Simulation summary

Within MACE-MPA-0 (machine-learned potential), NiHf2 in Fm-3m is found to have a minimum optical phonon frequency ω_min at the Γ point (imaginary modes negative) of 81.05 cm⁻¹.
In2GaAl2N5 in R3m was studied in PET-OMat-S (machine-learned potential), where its bulk elastic modulus equals 150 GPa.
As measured, SrZrO3 (Pnma) at ambient pressure has a volume of 13.79 Å³/atom (diffraction). strontium zirconium trioxide in Pm-3m (under 20 GPa) was studied in DFT (PBEsol), where its average volume per atom equals 12.8 A^3/atom.
TaNSe in P2_1/c (+1.6% [010] uniaxial strain, lateral dimensions fixed) was studied in DFT (r2SCAN), where its ⟨dNN⟩ equals 2.264 Å, its shortest Se–neighbor distance in the first coordination shell equals 2.647 Å and its longest Se–X distance (X = first-shell neighbor) equals 3.519 Å.
Experiment gives unstrained TiO2 (rutile, P42/mnm) a smallest direct gap of 3.2 eV. Within SCAN, rutile TiO2 in P42/mnm (+3% biaxial strain in the (001) plane, other dimensions held) is found to have a computed minimum direct energy gap of 2.225 eV.
carbon dioxide in R32 was studied in DFT (PBEsol), where its computed minimum direct energy gap equals 6.181 eV.
Within PBE+D4, aluminum(III) oxide in R3m (+1.2% [0001] uniaxial strain) is found to have a directionally averaged hole effective mass (harmonic mean) of 0.775 mₑ, an energy difference ΔE with respect to the unstrained lattice of 1.477 meV atom⁻¹ and a stress along the uniaxial loading direction (positive for tension) of 4.306 GPa.
Mo3Cr3Pb2 in R32 was studied in PET-OMat-S (machine-learned potential), where its bulk elastic modulus equals 117 GPa.
WMoP2Br2 in P-6m2 was studied in vdW-DF-cx, where its average volume per atom equals 18.4 A^3/atom.
RbLaSi4 in Pmmm was studied in DFT (PBEsol), where its DOS near EF (about ±0.2 eV) equals 0.322 states/eV per atom.
CdZnSnO4 in Pmma (+3% [001] uniaxial strain) was studied in SevenNet-l3i5 (machine-learned potential), where its energy difference ΔE with respect to the unstrained lattice equals 4.040 meV atom⁻¹ and its stress along the uniaxial loading direction (positive for tension) equals 3.255 GPa.
Within PW91, InGa3N3Sb in Pmm2 is found to have a DOS near EF (about ±0.2 eV) of 0.130 states/eV per atom.
Within DFT (PBEsol), TlLiI2 in P4/mmm is found to have a density ρ of 6.116 g/cm^3, a ⟨dNN⟩ of 3.406 Å, a lattice parameter a of 3.950 Å, a lattice parameter c of 8.095 Å and an average nearest-neighbor distance at the 8-coordinate Li site of 3.361 Å.
Mg4HfSiO8 in F-43m was studied in MACE-MPA-0+D3(BJ) (machine-learned potential), where its E_form equals -3.07 eV/atom.
In the lab, HfN (Fm-3m) shows a volume of 11.53 Å³/atom (diffraction). Within DFT (PBE), HfN in P63/mmc (remark: doubtful) is found to have an average volume per atom of 11.7 A^3/atom.
Within r2SCANh, HgCdSeTe in Pm (remark: doubtful: it includes the strain energy of another functional's geometry) is found to have an energy relative to the ordered Pmm2 structure of -0.688 meV atom⁻¹.
Within DFT (PBEsol), hcp elemental thallium (+1% (0001) biaxial strain) is found to have a DOS near EF (about ±0.2 eV) of 0.415 states/eV per atom, a mean magnitude of the group velocity on the Fermi surface of 11.31 10⁵ m/s and a mean biaxial stress (tension positive) of 0.573 GPa.
Within DFT (LDA), MgCdS2 in R-3m (+0.75% biaxial strain in the (0001) plane) is found to have an average volume per atom of 18.5 A^3/atom.
Within DFT (PBE), YSc6AlN8 in C2/m (-0.8% [001] uniaxial strain) is found to have a computed minimum direct energy gap of 0.193 eV.
Within SevenNet-l3i5 (machine-learned potential), Pb2ZrNbO6 in R3m is found to have an E_form of -2.16 eV/atom.
SnSiO4 in R-3m was studied in DFT (PBEsol) (remark: doubtful), where its directionally averaged hole effective mass (harmonic mean) equals 2.407 mₑ.
Within DFT (PBE), Ga4Al4P7Sb in Pm (remark: doubtful) is found to have an effective mass of electrons of 0.32 mₑ.
PbGa in I-4m2 was studied in DFT (PBE) (remark: doubtful), where its DOS near EF (about ±0.2 eV) equals 0.602 states/eV per atom.
caustic soda in P4/nmm was studied in DFT (r2SCAN) (remark: doubtful: it includes the strain energy of another functional's geometry), where its structural energy difference relative to the Cmcm form equals 33.22 meV atom⁻¹.